Calculated properties

| Compound | Space group | System | Functional | Remark | Bandgap calculated with G0W0 [eV] | measured |
|---|---|---|---|---|---|---|
| K2Mg(CO3)2 | R-3m, rhombohedral | - | G₀W₀@r2SCAN | - | 8.28 | - |
| NaCuTiS3 | Pnma | - | G₀W₀@r2SCAN | - | 0.76 | - |
| BGO (Bi4Ge3O12) | - | - | G₀W₀@r2SCAN | - | 5.63 | band gap = 4.1 eV (eulytite, 298 K, approximate) |
| TlMgF3 | Pm-3m | - | G₀W₀@r2SCAN | - | 7.03 | - |
| Ga2Si2O7 | P2_1/c, monoclinic | - | G₀W₀@r2SCAN | - | 7.06 | - |
| Rb2SnSi3O9 | P6_3/m, hexagonal | - | G₀W₀@r2SCAN | - | 7.52 | - |
| actinium aluminum selenide Ac3AlSe6 | Cmc2_1, orthorhombic | - | G₀W₀@r2SCAN | - | 3.37 | - |
| Pb3TeSe2 | P-3m1, trigonal | - | G₀W₀@r2SCAN | - | 0.96 | - |
| Sc3Si6N11 | P4bm | - | G₀W₀@r2SCAN | - | 4.25 | - |
| CdCN2 | R-3m, rhombohedral | - | G₀W₀@r2SCAN | - | 4.22 | - |
| β-SnSe | Cmcm | - | G₀W₀@r2SCAN | - | 0.69 | SnSe (B29, Pnma): band gap = 0.88 eV |
| zinc blende ZnTe | - | against: water | G₀W₀@r2SCAN | - | 2.65 | band gap = 2.26 eV (298 K) |
| RaTaO2N | P4/mmm | - | G₀W₀@r2SCAN | - | 1.41 | - |
| bismuth scandium oxide BiScO4 | P2/c, monoclinic | - | G₀W₀@r2SCAN | - | 2.75 | - |
| InSbSe3 | Cmc2_1, orthorhombic | - | G₀W₀@r2SCAN | - | 0.59 | InSbSe3 (α, orthorhombic): band gap = 1.1 eV |
| anglesite (PbSO4) | Pnma, orthorhombic | - | G₀W₀@r2SCAN | - | 6.75 | - |
| Pb3Tb14Se24 | C2 | - | G₀W₀@r2SCAN | 4f levels left out | 2.86 | - |
| cubic SrTiO3 | Pm-3m | - | G₀W₀@r2SCAN | - | 3.67 | band gap = 3.25 eV (perovskite, indirect) |
| potassium aluminum telluride KAlTe2 | C2/c, monoclinic | against: water | G₀W₀@r2SCAN | - | 3.68 | - |
| TiGeO4 | Cmmm, orthorhombic | - | G₀W₀@r2SCAN | - | 3.19 | - |
| bismuth molybdenum oxide Bi2MoO6 | C2/m, monoclinic | - | G₀W₀@r2SCAN | - | 2.66 | Bi2MoO6 (orthorhombic gamma (Aurivillius), Pca21): band gap = 2.64 eV (powder, UV-visible diffuse reflectance) |
| Sc2GeTe4 | C2/m, monoclinic | - | G₀W₀@r2SCAN | - | 0.87 | - |
| barium samarium indium selenide Ba2SmInSe5 | Cmc2_1, orthorhombic | - | G₀W₀@r2SCAN | 4f levels left out | 2.43 | - |
| aluminum telluride Al2Te3 | Cc, monoclinic | - | G₀W₀@r2SCAN | - | 2.57 | Al2Te3 (phase not stated): band gap = 2.4 eV |
| CdSb-type ZnAs | - | - | G₀W₀@r2SCAN | - | 0.87 | band gap = 0.9 eV (diffuse reflectance) |
| yttrium aluminum selenide YAlSe3 | Cmc2_1, orthorhombic | - | G₀W₀@r2SCAN | - | 3.37 | - |
| KBaPS4 | Pnma, orthorhombic | - | G₀W₀@r2SCAN | - | 4.29 | - |
| RbClF | I4/mmm, tetragonal | - | G₀W₀@r2SCAN | - | 6.47 | - |
| zinc tin oxide Zn2SnO4 | Pbam, orthorhombic | - | G₀W₀@r2SCAN | - | 3.50 | - |
| MgGa2SiN4 | I-42m, tetragonal | - | G₀W₀@r2SCAN | - | 4.66 | - |
| DyMg4O(BO3)3 | Cm, monoclinic | - | G₀W₀@r2SCAN | 4f levels left out | 7.43 | - |
| BaSnO2 | P21/c | - | G₀W₀@r2SCAN | - | 2.74 | - |